DFT results

* wurtzite silicon carbide, biaxially strained by +2.4% in the (10-10) plane: RPBE hole effective mass (harmonic mean over directions) 0.617 mₑ, strain energy per atom 19.01 meV per atom, average of the two in-plane principal stresses (tension taken as positive) 11.47 GPa; vs experimental value: unstrained SiC (6H, P63mc): hole mass 1 m_e
* rhombohedral AgCrS2 (silver chromium disulfide) (R3m, No. 160), +0.75% [1-100] uniaxial strain: DFT-PBEsol c 19.95 Å, volumetric mass density 5.320 g/cm3, mean nearest-neighbor separation 2.375 Å, minimum first-shell distance around S 2.355 Å, largest S–ligand distance in the first coordination shell 2.646 Å, average transverse strain -0.204 %; vs experimental value: unstrained AgCrS2 (trigonal layered R3m): a = 3.499, c = 20.549 Å (ceramic, 300 K, powder XRD)
* hexagonal VTaN2 (P-6m2, No. 187): DFT (LDA) ΔE_f -1.54 eV/atom
* tetragonal Nb5S4 (I4/m, No. 87): DFT-PBEsol volume 16.8 A^3/atom
* monoclinic VBiSe4 (Cm, No. 8): PBE+D3(BJ) mean density of states in a window of roughly ±0.2 eV centred on E_F 0.545 states/eV per atom, spin polarization near the Fermi level 9.11 %, highest spin moment of any atom 0.318 Bohr magnetons
* orthorhombic Sc2YN3 (Cmcm, No. 63), -1.5% [010] uniaxial strain: DFT (LDA) calculated E_g 0.41 eV
* rhombohedral BiSnSbS4 (R3m, No. 160): rVV10 volume 25.9 A^3/atom
* CaMgCo2Al8 (Cmmm): DFT-r2SCAN (remark: doubtful: it includes the strain energy of another functional's geometry) ΔE_f -0.30 eV/atom
* tetragonal AgInMo2O8 (silver indium molybdate) (I-4, No. 82), at 15 GPa: CHGNet 0.3.0 (machine-learned potential) volume 11.4 A^3/atom
* trigonal Sc2LuN3 (P-3m1, No. 164): DFT-PBEsol volume 11.8 A^3/atom
* Cd2ZnS3 (Imm2), at 6 GPa: DFT-PBE wavenumber of the lowest-lying optical phonon at the Brillouin zone centre (negative if imaginary) 41.25 1/cm, ⟨ε_∞⟩ 6.053, orientationally averaged refractive index in the long-wavelength limit 2.460
* tetragonal HfO2 (hafnium oxide) (P42/nmc, No. 137), +1.5% shear, axes [001] and [100]: GW (G0W0 from PBE) calculated E_g 6.33 eV; vs experimental value: unstrained HfO2 (phase not stated): band gap 5.68 eV (approximate value)
* Sc2AlBN4 (Cm), on the lattice of Ga2AlBN4: DFT-PBE electron effective mass m* 1.05 mₑ
* NiCd3 (Pm-3m): DFT-r2SCAN K_0 92 GPa
* L12 Pt3Ti (Pm-3m, No. 221), biaxially strained by -2.4% in the (001) plane: DFT-PBEsol wavenumber of the lowest-lying optical phonon at the Brillouin zone centre (negative if imaginary) 90.88 1/cm
* 2H-molybdenum ditelluride, biaxially strained by +1% in the (0001) plane: DFT (LDA) (remark: without LO-TO splitting) highest optical phonon frequency at Γ 291 1/cm; vs experimental value: unstrained MoTe2 (P63/mmc): highest zone-centre phonon 290 cm⁻¹ (micro-Raman)